{"formula": "MnFe2Ni(11-20) surface", "sg": "#156", "case": "3.7 Å film", "xc": "r2SCAN+rVV10", "density of states within about 0.2 eV of the Fermi level [states/eV per atom]": 0.685, "spin polarisation near the Fermi level [%]": -54.74, "largest spin moment on one atom [μB]": 4.154}
{"formula": "NbRu2Fe(110) surface", "sg": "#123", "case": "6.6 Å film", "xc": "mBEEF", "remark": "doubtful: it includes the strain energy of another functional's geometry", "surface energy [J/m²]": 2.37}
{"formula": "Sc2ZrN3", "sg": "Immm", "case": "(001) surface, 4.8 Å film", "xc": "r2SCAN meta-GGA", "density of states within about 0.2 eV of the Fermi level [states/eV per atom]": 0.348}
{"formula": "Y5CuTe4(110) surface", "sg": "#87", "case": "20.1 Å film", "xc": "DFT (PBEsol)", "remark": "doubtful: the average over energy may be far from the value at the Fermi level itself, and can even change the other way", "density of states within about 0.2 eV of the Fermi level [states/eV per atom]": 0.487}
{"formula": "TiNiSi-type MnCoGe(010) surface", "case": "7.4 Å film", "xc": "HSEsol", "net moment [μB per atom]": 1.78}
{"formula": "Ba5RhAu2", "sg": "Pbam", "xc": "DFT (PBEsol)", "bulk modulus [GPa]": 25}
{"formula": "LaYPd4Al2", "sg": "#187", "xc": "DFT (PBEsol)", "density of states within about 0.4 eV of the Fermi level [states/eV per atom]": 0.541}
{"formula": "MnNi14Sn", "sg": "P4/mmm", "case": "neutral Ni vacancy (site 5 of 5), 32-atom cell", "xc": "DFT (PBEsol)", "mean outward shift of the defect site's first shell of neighbours [Å]": -0.022, "largest shift of a host atom [Å]": 0.179}
{"formula": "CuCr2Te4", "sg": "#141", "case": "iron incorporated on the copper sublattice (Fe_Cu), 1 in 4", "xc": "r2SCAN+rVV10", "remark": "doubtful", "density of states within about 0.4 eV of the Fermi level [states/eV per atom]": 0.340, "spin polarisation near the Fermi level [%]": -1.91, "net spin moment of the cell [μB]": 27.01}
{"formula": "Pd4Au5(100) surface", "sg": "#139", "case": "17.0 Å film", "xc": "HSE03", "density of states within about 0.2 eV of the Fermi level [states/eV per atom]": 0.344}
{"formula": "BaSr2Zn4(100) surface", "sg": "#71", "case": "8.8 Å film", "xc": "r2SCAN+SOC", "density of states within about 0.2 eV of the Fermi level [states/eV per atom]": 0.816}
{"formula": "PtRh2S4", "sg": "#141", "case": "neutral missing sulfur atom (v_S), 28-atom cell, from the pure elements", "xc": "r2SCAN meta-GGA", "defect formation energy [eV]": 2.44}
{"formula": "Hf4ZrTiN6", "sg": "#143", "case": "neutral missing hafnium atom (v_Hf) (site 1 of 2), 36-atom cell", "xc": "r2SCAN+SOC", "density of states within about 0.4 eV of the Fermi level [states/eV per atom]": 0.267}
{"formula": "MgB7", "sg": "#12", "case": "phosphorus incorporated on the boron sublattice (P_B) (site 1 of 5), 1 in 56", "xc": "MACE-MPA-0+D3(BJ) (machine-learned potential)", "substitution energy [eV]": 1.94}
{"formula": "half-Heusler MnPtSn", "xc": "SevenNet-l3i5 (machine-learned potential)", "volume [Å³ per atom]": 20.1, "experiment": "volume = 20.47 Å³/atom (diffraction)"}
{"formula": "Hf3RhCoCuAl3", "sg": "#174", "case": "neutral copper on the hafnium site (Cu_Hf), 27-atom cell", "xc": "DFT (PBEsol)", "density of states within about 0.4 eV of the Fermi level [states/eV per atom]": 0.499}
{"formula": "TaSi2C3(11-20) surface", "sg": "#156", "case": "8.5 Å film", "xc": "r2SCAN meta-GGA", "surface energy [J/m²]": 1.18}
{"formula": "LaCo2SiP(100) surface", "sg": "#107", "case": "7.9 Å film", "xc": "r2SCAN meta-GGA", "density of states within about 0.2 eV of the Fermi level [states/eV per atom]": 0.555, "spin polarisation near the Fermi level [%]": 5.64, "largest spin moment on one atom [μB]": 0.347}
{"formula": "AgHgSI(010) surface", "sg": "#19", "case": "3.8 Å film", "xc": "HSE06 hybrid DFT", "surface energy [J/m²]": 0.07}
{"formula": "Y2Al(001) surface", "sg": "#62", "case": "18.7 Å film", "xc": "WC", "density of states within about 0.2 eV of the Fermi level [states/eV per atom]": 1.031}
{"formula": "La2Pd4InAl3", "sg": "#21", "case": "neutral indium on the lanthanum site (In_La), 30-atom cell", "xc": "DFT (PBEsol)", "density of states within about 0.4 eV of the Fermi level [states/eV per atom]": 0.592}
{"formula": "SnGe3Si12", "sg": "#8", "case": "neutral missing silicon atom (v_Si) (site 3 of 12), 48-atom cell", "xc": "DFT (PBEsol)", "remark": "doubtful: the moment doesn't fit the electron count, so bands are partly filled on this k-mesh", "net spin moment of the cell [μB]": 0.666, "largest spin moment on one atom [μB]": 0.065}
{"formula": "Au4Sn2Bi3(010) surface", "sg": "#12", "case": "8.4 Å film", "xc": "HSE06 hybrid DFT", "density of states within about 0.2 eV of the Fermi level [states/eV per atom]": 0.380}
{"formula": "ZrSn3Te4S4", "sg": "#10", "xc": "HLE17", "density of states within about 0.4 eV of the Fermi level [states/eV per atom]": 0.283}